Computed values

crystal & symmetry & case & theory & remark & result & lab value \\
\hline
chernovite (yttrium orthoarsenate) & - & r²SCAN-relaxed geometry & an optimally tuned hybrid with spin-orbit coupling & - & calculated energy band gap 7.41 eV & - \\
rock salt hafnium(III) nitride & - & - & rVV10 & - & mean atomic volume 12.0 Å³/atom & volume 11.53 Å³/atom (diffraction) \\
bcc elemental sodium & - & - & PBE+D3 & - & G$_{iso}$ 3.31 GPa; polycrystalline elastic modulus E 8.85 GPa; isotropic Poisson's ratio 0.336; elastic stiffness constant C$_{11}$ 10.2 GPa; elastic stiffness constant C$_{12}$ 8.3 GPa; elastic stiffness constant C$_{13}$ 8.3 GPa & shear modulus 2.53 GPa (bcc, 298 K), Young's modulus 6.8 GPa (bcc, 298 K), Poisson's ratio 0.34, C11 7.4 GPa (bcc, 298 K), C12 6.47 GPa (single crystal, 300 K) \\
Ba$_{2}$YInSe$_{5}$ & Cmc2$_{1}$ & at the r2SCAN+rVV10 geometry & mTASK & - & calculated direct band gap 2.54 eV & band gap 2.31 eV (powder, diffuse reflectance) \\
tellurium(IV) iodide & I4$_{1}$/amd & - & HSE06+D3 & - & calculated energy band gap 2.21 eV & - \\
Be$_{4}$Si$_{2}$O$_{7}$(OH)$_{2}$ & Cmc2$_{1}$ & - & r²SCANh & - & calculated energy band gap 7.59 eV & - \\
molybdenum oxide dichloride & C2/m & - & RPBE & it relaxed far from the starting structure & mean atomic volume 24.9 Å³/atom & - \\
cubic chromium(III) nitride & - & - & LDA & the same as its TO mode, since it is a metal in this method & long-wavelength LO phonon frequency ω$_{LO}$ 322 1/cm & - \\
PbFe12O19 & P63/mmc & - & LDA & - & formation energy per atom -1.51 eV per atom & - \\
tetragonal AuCsBr₃ perovskite & I4/mmm & - & revPBE & - & unit-cell edge length a 8.318 Å; cell parameter along the c axis 12.430 Å & a = 7.759, c = 11.308 Å (tetragonal distorted perovskite, powder X-ray diffraction) \\
spinel zinc thiochromite & Fd$\bar{3}$m & - & HSEsol & - & net magnetization 0.86 μB per atom & saturation moment per atom 0.8571 μB (single crystal, in a saturating field, 1.5 K, pulsed-field magnetisation) \\
Cu2CoSnS4 & I-42m & on the r2SCAN structure & r²SCAN0 & - & calculated direct band gap 2.42 eV & - \\
Ba$_{2}$TbNbO$_{6}$ & I4/m & - & LDA & - & mean atomic volume 14.5 Å³/atom & volume 15.19 Å³/atom (diffraction) \\
K2S & Fm-3m & on the r2SCAN+rVV10 structure & r²SCAN+rVV10 with independent particles and HSE06's gap, where absorption reaches 1 per μm & by direct transitions alone, 0.21 eV above the indirect gap & calculated opt. band gap 3.57 eV & - \\
cobalt triantimonide skutterudite & - & - & r²SCAN+rVV10 & - & elastic stiffness constant C$_{33}$ 208 GPa; elastic stiffness constant C$_{44}$ 58.0 GPa; elastic stiffness constant C$_{66}$ 58.0 GPa & - \\
alpha-CoI2 & P-3m1 & - & vdW-DF3-opt2 & - & mean atomic volume 26.6 Å³/atom & - \\